Simulation summary

In experiments on AgGaO2 (R-3m), the optical gap is 2.38 eV (optical onset). According to r²SCAN+rVV10, α-AgGaO2 has a computed band gap of 1.10 eV.

Experimentally, CaZnOS (P63mc) has a band gap of 3.7 eV (hexagonal). According to HSE06, hexagonal CaZnOS (P63mc) has a computed band gap of 3.96 eV.

According to HSE06, trigonal LiMo2S4F (P3m1) has a computed band gap of 1.19 eV.

At the r2SCAN level, hexagonal CaAuBi (P63mc) shows a computed band gap of 0.00 eV.

According to an optimally tuned hybrid with spin-orbit coupling, orthorhombic CsLaHgS3 (Cmcm) has a computed band gap of 3.55 eV.

At the HSE06 level, monoclinic NaBF4 (P21/m) shows a computed band gap of 10.36 eV.

According to G0W0 with spin-orbit coupling, Lu2SF4 (R-3m) has a computed band gap of 6.14 eV.

At the HSE06 level, orthorhombic TlSrBr3 (Pnma) shows a computed band gap of 3.85 eV.

At the HSE06 level, tetragonal BiGaO3 (P4mm) shows a computed band gap of 2.96 eV.

At the DD-r²SCANH with spin-orbit coupling level, trigonal KAu3S2 (P-3m1) shows a computed band gap of 2.56 eV.

At the HSE06 level, cubic Th3Ni3Sb4 (I-43d) shows a computed band gap of 1.02 eV.

At the r2SCAN level, LaFe2P4 (I4/mmm) shows a computed band gap of 0.00 eV.